First-principles data

ramsdellite TiO2 [Pnma] by DFT (r2SCAN) → mean atomic volume 11.3 Å3/atom [measured: volume = 11.43 Å³/atom (diffraction)]
Ag2AsPSe4 [P1] by r²SCAN+rVV10 → mean atomic volume 25.6 Å3/atom
Ce2SeF4 [R-3m] by r²SCAN+U → mean atomic volume 16.4 Å3/atom
Be2SrN2 [I4/mcm] by DFT (r2SCAN) → mean atomic volume 11.8 Å3/atom [measured: volume = 11.93 Å³/atom (diffraction)]
Sr6FeC2N7 [P2_12_12] by DFT (r2SCAN) → mean atomic volume 17.6 Å3/atom [measured: volume = 17.62 Å³/atom (295 K, diffraction)]